First-principles data

Ni2Zn2Ge (P-3m1) by DFT (r2SCAN) => calculated band gap 0.00 eV
Cu3Ni3Sn2 (P-3m1), 2 + 2 superlattice by DFT (r2SCAN) => formation energy -0.06 eV/atom
SnY<sub>2</sub>Ge (Amm2), 3/3 superlattice by DFT (PBEsol) => volume 24.3 Å³/atom
IrFe<sub>3</sub>Hf<sub>4</sub> (P4/mmm) by DFT (LDA) => bulk modulus 205 GPa
gallium phosphide (P4<sub>2</sub>/mnm) by hybrid DFT (HSE06) => volume 21.5 Å³/atom [experiment: GaP (F-43m): volume 20.24 Å³/atom (diffraction)]
CdMnSe<sub>2</sub> (P-6m2), 4/4 superlattice by DFT (r2SCAN) (remark: not the ground state) => formation energy -0.71 eV/atom
CoNb<sub>3</sub> (Pm-3n) by SevenNet-0 (machine-learned potential) => volume 16.4 Å³/atom
FeCu<sub>3</sub>Se<sub>2</sub>S<sub>2</sub> (P-42m), 2/2 superlattice by PBEsol+DMFT => largest lasting moment of a d shell in the paramagnet 2.366 μB, largest instantaneous moment of a d shell 2.698 μB